wurtzite gallium phosphide, (10-10) face, thickness t = 6.6 Å by HSE06@PBE → calculated band gap 2.2 eV [measured: GaP (P63mc): band gap 2.19 eV (nanostructure, film, 10 K, photoluminescence excitation)]
trigonal copper zirconium phosphide Cu<sub>2</sub>ZrP<sub>2</sub> (P-3m1) by PBEsol → calculated band gap 0.0 eV